Computed values

PdNiAu6 [I4/mmm] was studied in EAM (force field), where its lowest optical-branch frequency at the BZ center (negative for an imaginary mode) equals 60.89 cm^-1.
Within MACE-MPA-0 (machine-learned potential), SrMnWO$_{6}$ [P312] is found to have a lowest optical-branch frequency at the BZ center (negative for an imaginary mode) of 94.13 cm^-1.
Cu3ZnAl2 [P4/mmm] was studied in PET-MAD-S 1.6 (machine-learned potential), where its lowest optical-branch frequency at the BZ center (negative for an imaginary mode) equals 117.4 cm^-1.
Within EAM (force field), MgZrAu [P4/nmm] is found to have a lowest optical-branch frequency at the BZ center (negative for an imaginary mode) of 60.70 cm^-1.
CoAg$_{8}$ [I4/mmm] was studied in EAM (force field), where its lowest optical-branch frequency at the BZ center (negative for an imaginary mode) equals 86.40 cm^-1.
LaPdCuCd [R3m] was studied in PET-OMat-S (machine-learned potential), where its lowest optical-branch frequency at the BZ center (negative for an imaginary mode) equals 66.18 cm^-1.
MgNbRuAl [F$\bar{4}$3m] was studied in PET-OMat-S (machine-learned potential), where its lowest optical-branch frequency at the BZ center (negative for an imaginary mode) equals 180.3 cm^-1.
Within PBEsol, NaRhSe$_{2}$ [R$\bar{3}$m] is found to have a lowest optical-branch frequency at the BZ center (negative for an imaginary mode) of 113.0 cm^-1.
Within LDA, CdNbF$_{6}$ [Fm$\bar{3}$m] is found to have a lowest optical-branch frequency at the BZ center (negative for an imaginary mode) of -60.19 cm^-1.
Sc$_{2}$SbSe [R$\bar{3}$m] was studied in GAM, where its lowest optical-branch frequency at the BZ center (negative for an imaginary mode) equals 122.9 cm^-1.
AgScSe$_{2}$ [P4$_{2}$/m] was studied in SevenNet-0 (machine-learned potential), where its lowest optical-branch frequency at the BZ center (negative for an imaginary mode) equals 24.65 cm^-1.
Within PBEsol, HfZrO$_{2}$Se$_{2}$ [Pmm2] (at 6 GPa) is found to have a lowest optical-branch frequency at the BZ center (negative for an imaginary mode) of 53.84 cm^-1.
LaCoGe$_{6}$ [P4/mmm] was studied in PBEsol, where its lowest optical-branch frequency at the BZ center (negative for an imaginary mode) equals -38.25 cm^-1.
Fe$_{6}$Co$_{2}$PtNi [P4mm] was studied in MACE-MPA-0 (machine-learned potential), where its lowest optical-branch frequency at the BZ center (negative for an imaginary mode) equals 64.80 cm^-1.
Ag$_{3}$In$_{2}$ [P$\bar{3}$m1] was studied in MACE-MPA-0 (machine-learned potential), where its lowest optical-branch frequency at the BZ center (negative for an imaginary mode) equals 46.12 cm^-1.
Sr2ZrIrO6 [C2/m] was studied in MACE-MPA-0 (machine-learned potential), where its lowest optical-branch frequency at the BZ center (negative for an imaginary mode) equals 58.30 cm^-1.
Pb2TaO4 [I4/mmm] was studied in MACE-MPA-0 (machine-learned potential), where its lowest optical-branch frequency at the BZ center (negative for an imaginary mode) equals -77.86 cm^-1.
Within rVV10, C$_{20}$H$_{12}$I$_{2}$N$_{4}$O$_{4}$ [Cc] is found to have a lowest optical-branch frequency at the BZ center (negative for an imaginary mode) of 20.48 cm^-1.
Within HSE06, Na$_{2}$AgAuTe$_{2}$ [P$\bar{6}$m2] is found to have a lowest optical-branch frequency at the BZ center (negative for an imaginary mode) of 10.28 cm^-1.
Sn$_{7}$C$_{3}$ [Cm] was studied in PET-OMAD-S (machine-learned potential), where its lowest optical-branch frequency at the BZ center (negative for an imaginary mode) equals 35.02 cm^-1.
SnTiVN4 [Cmc21] was studied in PBEsol, where its lowest optical-branch frequency at the BZ center (negative for an imaginary mode) equals 90.87 cm^-1.
Within MACE-MPA-0 (machine-learned potential), MnFeGe [Pmmn] is found to have a lowest optical-branch frequency at the BZ center (negative for an imaginary mode) of 74.63 cm^-1.
Within MACE-MPA-0 (machine-learned potential), TiAg$_{2}$Al [P4/mmm] is found to have a lowest optical-branch frequency at the BZ center (negative for an imaginary mode) of 84.16 cm^-1.
C16H6Cl2N4 [P21/c] was studied in PET-OMAD-S+D3(BJ) (machine-learned potential), where its lowest optical-branch frequency at the BZ center (negative for an imaginary mode) equals 18.11 cm^-1.
K5H4Br [R-3m] was studied in PET-MAD-S 1.6 (machine-learned potential), where its lowest optical-branch frequency at the BZ center (negative for an imaginary mode) equals 45.61 cm^-1.
Within PET-OMat-S (machine-learned potential), Nb$_{4}$Ru$_{3}$PtSi$_{8}$ [I$\bar{4}$2m] is found to have a lowest optical-branch frequency at the BZ center (negative for an imaginary mode) of 31.20 cm^-1.
Within LDA, ZnIn$_{2}$Se$_{4}$ [P$\bar{4}$2m] is found to have a lowest optical-branch frequency at the BZ center (negative for an imaginary mode) of 53.27 cm^-1.
Within vdW-DF-cx, CsNa$_{2}$BiSe$_{4}$ [I$\bar{4}$2m] is found to have a lowest optical-branch frequency at the BZ center (negative for an imaginary mode) of 22.77 cm^-1.
Within PBEsol, SrLaGaO$_{4}$ [I4mm] (at the lattice parameters of SrLaAlO$_{4}$) is found to have a lowest optical-branch frequency at the BZ center (negative for an imaginary mode) of 114.7 cm^-1, a direction-averaged optical dielectric constant of 4.590, a static refractive index n(0) averaged over directions of 2.143 and a birefringence n$_{∥}$ − n$_{⊥}$ relative to the optic axis of 0.046. Experimentally, unstrained SrLaGaO4 (tetragonal, I4/mmm) has an electronic permittivity of 4.54 (along a, infrared reflectance). Experimentally, unstrained SrLaGaO4 (alloy, I4/mmm) has a refractive index of 2.053 (along c, ellipsometry at 488 nm).
SnHg$_{4}$S$_{5}$ [P3m1] was studied in PET-OMAD-S (machine-learned potential), where its lowest optical-branch frequency at the BZ center (negative for an imaginary mode) equals -37.66 cm^-1.
CsK5Sb2 [P3m1] was studied in PBEsol, where its lowest optical-branch frequency at the BZ center (negative for an imaginary mode) equals 32.61 cm^-1.
Within PBEsol, Ti$_{4}$InSnC$_{2}$ [P$\bar{6}$m2] is found to have a lowest optical-branch frequency at the BZ center (negative for an imaginary mode) of 69.04 cm^-1.